DFT results

In experiments on YSi2 (P6/mmm), the volume is 17.71 Å³/atom (diffraction). Within PET-OMat-S (machine-learned potential), ThSi2-type yttrium disilicide (I4_1/amd, tetragonal) is found to have a cell volume per atom of 19.3 Å^3/atom.

BaCa3S4 (Cmmm, orthorhombic) was studied in r²SCAN, where its cell volume per atom equals 25.6 Å^3/atom.